rev-vdW-DF2 run on Sn2OS (P-4m2) finished: mass density = 5.364 g/cm3, average nearest-neighbour interatomic distance = 2.520 angstrom, lattice parameter a = 4.330 angstrom, c-axis lattice parameter = 4.713 angstrom, Sn-site bond length averaged over the 4 nearest neighbours = 2.520 angstrom
DFT (PBE) run on tin cobalt zirconium germanide SnCoZr2Ge3 (Cmcm) finished: lattice parameter a = 3.952 angstrom, cell length b = 33.01 angstrom, c-axis lattice parameter = 3.923 angstrom
HSE03 run on ordered Ge0.5Si0.5O2 (P321) finished: theoretical lowest direct bandgap = 5.636 eV
PBE+D3(BJ) run on Be2SbI (P3m1) finished: bulk modulus K = 28 GPa
PBE+D4 run on 3C-SiC, -3% biaxial strain in the (110) plane finished: mean atomic volume = 9.7 Å³/atom [experiment: unstrained SiC (F-43m): volume 10.35 Å³/atom (diffraction)]
PET-OMAD-S (machine-learned potential) run on tin selenide SnSe (Pm-3m) finished: enthalpy of formation = -0.23 eV per atom [experiment: SnSe (Pnma): formation enthalpy -21.7 kcal/mol (298 K, hot-zone calorimetry)]
MACE-MPA-0 (machine-learned potential) run on Si3GeO8 (P2) finished: enthalpy of formation = -2.47 eV per atom
PET-OMat-S (machine-learned potential) run on Au2Ni3Sn2 intermetallic (C2/m) finished: lowest zone-center optical phonon frequency (negative if imaginary) = 49.77 cm-1
DFT (PBEsol) run on lithium chloride LiCl (P6_3mc) finished: lowest zone-center optical phonon frequency (negative if imaginary) = 72.38 cm-1, average ε∞ = 2.540, isotropically averaged refractive index n(λ → ∞) = 1.594, optical birefringence (extraordinary minus ordinary) = 0.009 [experiment: LiCl (Fm-3m): electronic permittivity 2.78, refractive index 1.662 (at 589.3 nm, immersion method)]
PBEsol+D3(BJ) run on indium sulfide InS (P6_3mc) (remark: doubtful: it includes the strain energy of another functional's geometry) finished: relative energy vs. the Pnnm polymorph = 276.8 meV/atom
SevenNet-l3i5 (machine-learned potential) run on In2GaAlS5O (Cm) finished: lowest zone-center optical phonon frequency (negative if imaginary) = 41.74 cm-1
r2SCAN0 run on yttrium lutetium scandium oxide YLuSc2O6 (P-6m2) finished: theoretical energy gap = 5.93 eV